Simulation summary

When Bi2TeSeBr2 (P3m1) is calculated with r2SCAN+rVV10, the m<sub>e</sub>* is 0.45 m₀.
When K<sub>2</sub>Ti(IO<sub>3</sub>)<sub>6</sub> (#148) is calculated with r2SCAN meta-GGA, the elastic constant C<sub>15</sub> is 7.3 GPa.
We ran r2SCAN+rVV10 on KHg<sub>2</sub>AuBr<sub>8</sub> (#2) and found that its 4p-projected electron count per Br site in the occupied bands is 5.4 and its bromine 4p band centre (filled states only, valence band top at zero) is -1.55 eV.
When CsP5 (Pmc21) is calculated with r2SCAN+rVV10 shifted to the HSE06 gap, the computed E<sub>onset</sub> − E<sub>g</sub> is 0.01 eV, the E<sub>onset</sub> (direct absorption, α = 10/μm) is 2.67 eV, the direct-transition absorption coefficient α(589 nm) is 0.00 per μm and the ideal solar cell efficiency for a 0.5 μm thick absorber with direct absorption only is 19.7 %.
We ran r2SCAN meta-GGA on Y<sub>2</sub>Pd<sub>2</sub>Ga<sub>3</sub> (#12) and found that its imaginary part of the interband dielectric function at 0.5 eV is 86, its imaginary part of the interband dielectric function at 0.75 eV is 62, its imaginary part of the interband dielectric function at 1 eV is 34, its imaginary part of the interband dielectric function at 1.25 eV is 32, its imaginary part of the interband dielectric function at 1.5 eV is 25 and its imaginary part of the interband dielectric function at 2 eV is 15.
When TlTmGeCl<sub>6</sub> (#149) is calculated with r2SCAN+rVV10, the electron DOS mass m<sub>de</sub> is 3.4 m₀, the N<sub>C</sub> (300 K) is 1.5e+20 cm^-3, the energy offset of the second conduction band from the first is 0.18 eV, the hole effective mass m<sub>h</sub>* is 2.2 m₀, the hole DOS effective mass is 2.1 m₀ and the effective density of states for holes at room temperature is 7.5e+19 cm^-3.
We ran r2SCAN meta-GGA on Ti<sub>4</sub>AlC<sub>3</sub> (#194) and found that its resistivity × MFP, worst axis is 65.8 ×10⁻¹⁶ Ω m².
We ran r2SCAN meta-GGA on Mg<sub>3</sub>Ni<sub>2</sub>Ag (#123) (remark: metallic, and in good metals electrons carry most of the heat) and found that its ratio of bulk to shear moduli (K/G) is 1.95, its longitudinal speed of sound is 5.10 km/s, its transverse speed of sound is 2.82 km/s, its mean sound speed is 3.14 km/s, its θ<sub>D</sub> is 377 K and its amorphous limit of the lattice thermal conductivity is 0.97 W/mK.
We ran r2SCAN meta-GGA on Mg2Ni2In3 (C2/m) and found that its real part ε<sub>1</sub> of the complex permittivity for 633 nm light is -4.9 and its imaginary part of the dielectric function at 633 nm is 22.
When the 193Ir Mössbauer effect in HfNiIrAl (#216) is calculated with r2SCAN meta-GGA, the chemical isomer shift of Ir relative to iridium metal is 1.34 mm/s.
We ran GW (G0W0@HSE06) on BaAu2SiTe4 (I222) and found that its quasiparticle weight at the valence band maximum is 0.79, its QP weight at the CBM is 0.80, its computed band gap with SOC is 0.97 eV and its computed direct gap E<sub>g</sub>,dir with spin-orbit coupling included is 0.97 eV.
We ran r2SCAN meta-GGA on Yb<sub>3</sub>Pt<sub>4</sub> (#148) and found that its d<sub>NN</sub>(Pt–Pt) is 2.82 Å and its distance between the nearest ytterbium and platinum atoms is 2.83 Å.
When La<sub>2</sub>SF<sub>4</sub> (#136) is calculated with r2SCAN meta-GGA, the elastic constant C<sub>11</sub> is 121 GPa, the elastic constant C<sub>12</sub> is 93.4 GPa, the elastic constant C<sub>13</sub> is 74.4 GPa, the elastic constant C<sub>33</sub> is 195 GPa, the elastic constant C<sub>44</sub> is 54.4 GPa and the elastic constant C<sub>66</sub> is 43.5 GPa.
We ran r2SCAN meta-GGA on BaCa3Zn (P21/m) and found that its Fermi-level DOS projected onto Ba 5d orbitals (per eV per Ba atom) is 1.18, its Fermi-level DOS projected onto Ca 3d orbitals (per eV per Ca atom) is 0.64 and its Fermi-level DOS projected onto Zn 3d orbitals (per eV per Zn atom) is 0.006.
When Ti<sub>9</sub>Ga<sub>2</sub>Al (#123) is calculated with r2SCAN meta-GGA, the bulk modulus K is 112 GPa.
We ran r2SCAN meta-GGA on ZrTi<sub>2</sub>ZnN (#123) and found that its N-site V<sub>zz</sub> is 0.70 ×10²¹ V/m², its electric field gradient asymmetry η at the nitrogen nucleus is 0.00, its abs(C<sub>Q</sub>) for N is 0.346 MHz and its highest pure quadrupole resonance frequency of nitrogen is 0.260 MHz.
When LaNi<sub>3</sub>Al<sub>2</sub> (#191) is calculated with r2SCAN meta-GGA, the computed E<sub>gap</sub> is 0.00 eV.
When Fe<sub>3</sub>Rh<sub>2</sub> (#139) is calculated with HSE06 hybrid DFT, the computed E<sub>gap</sub> is 0.00 eV.
When the 151Eu Mössbauer spectrum of Eu2MgVO6 (C2/m) is calculated with r2SCAN meta-GGA, the Eu isomer shift relative to EuF<sub>3</sub> is -5.6 mm/s.
We ran r2SCAN meta-GGA on ZrIr<sub>4</sub>Zn<sub>2</sub>Ga (#123) and found that its Fermi-level DOS projected onto Zr 4d orbitals (per eV per Zr atom) is 0.18, its Fermi-level DOS projected onto Ir 5d orbitals (per eV per Ir atom) is 0.23, its Fermi-level DOS projected onto Zn 3d orbitals (per eV per Zn atom) is 0.007, its Fermi-level DOS projected onto Ga 4s orbitals (per eV per Ga atom) is 0.007 and its Fermi-level DOS projected onto Ga 4p orbitals (per eV per Ga atom) is 0.067.
When LaNiGa (#14) is calculated with r2SCAN meta-GGA, the cell volume per atom is 20.8 Å3/atom. In experiments on it, the volume is 20.64 Å³/atom (diffraction).
We ran r2SCAN+rVV10 on Na<sub>3</sub>AlSe<sub>3</sub> (#14) and found that its band gap pressure coefficient is 135 meV/GPa, its computed volumetric deformation potential of the energy gap is -3.46 eV, its computed direct-gap volume deformation potential a<sub>V</sub> is -4.05 eV and its B is 25.7 GPa.
We ran r2SCAN meta-GGA on VPd<sub>5</sub>Au<sub>2</sub> (#139) and found that its modulus of rigidity is 57.1 GPa, its Young's modulus is 155 GPa, its Poisson coefficient is 0.35, its ρ is 13.2 g/cm3, its B is 176 GPa and its universal anisotropy is 0.71.
We ran r2SCAN+rVV10 on C<sub>12</sub>H<sub>10</sub>Cl<sub>2</sub>NNaO<sub>5</sub> (#2) and found that its Na-site V<sub>zz</sub> is -1.94 ×10²¹ V/m², its electric field gradient asymmetry η at the sodium nucleus is 0.32, its abs(C<sub>Q</sub>) for Na is 4.88 MHz, its highest pure quadrupole resonance frequency of sodium is 2.48 MHz, its N-site V<sub>zz</sub> is 2.24 ×10²¹ V/m² and its electric field gradient asymmetry η at the nitrogen nucleus is 0.06.
We ran r2SCAN meta-GGA on Ti<sub>2</sub>WRh<sub>9</sub> (#160) and found that its electronic DOS at the Fermi energy is 0.63 per eV per atom.
We ran r2SCAN meta-GGA on La<sub>3</sub>Mg<sub>3</sub>Pt<sub>2</sub>Cu (#189) and found that its Fermi-level DOS projected onto La 5d orbitals (per eV per La atom) is 1.03, its Fermi-level DOS projected onto La 4f orbitals (per eV per La atom) is 0.13, its Fermi-level DOS projected onto Pt 5d orbitals (per eV per Pt atom) is 0.14 and its Fermi-level DOS projected onto Cu 3d orbitals (per eV per Cu atom) is 0.068.
When Sr3ScIrO6 (R-3c) is calculated with r2SCAN meta-GGA, the energy separation between the two highest valence bands is 0.10 eV.
We ran r2SCAN meta-GGA on MoRhPt<sub>6</sub> (#12) and found that its computed band gap with SOC is 0.00 eV.
We ran r2SCAN meta-GGA on NbNiCuZn (#216) and found that its ΔE<sub>f</sub> is -0.14 eV/atom.
We ran r2SCAN meta-GGA on ZrTiN (Pmmn) and found that its bare plasma frequency ω<sub>pl</sub> is 3.81 eV, its √⟨v_F²⟩ is 3.70 ×10⁵ m/s, its λ × ρ<sub>0</sub> is 13.0 ×10⁻¹⁶ Ω m², its smallest principal plasma frequency is 3.08 eV, its maximum plasma energy ħω_p is 4.57 eV and its resistivity–mean free path product along the best axis is 9.23 ×10⁻¹⁶ Ω m².
When SrLaCu<sub>3</sub> (#63) is calculated with r2SCAN meta-GGA, the mean Bader charge on strontium atoms is 1.16 e, the mean Bader charge on lanthanum atoms is 1.44 e and the mean Bader charge on copper atoms is -0.87 e.
We ran GW (G0W0@r2SCAN) on AgAuF<sub>5</sub> (#2) and found that its computed E<sub>gap</sub> is 2.07 eV.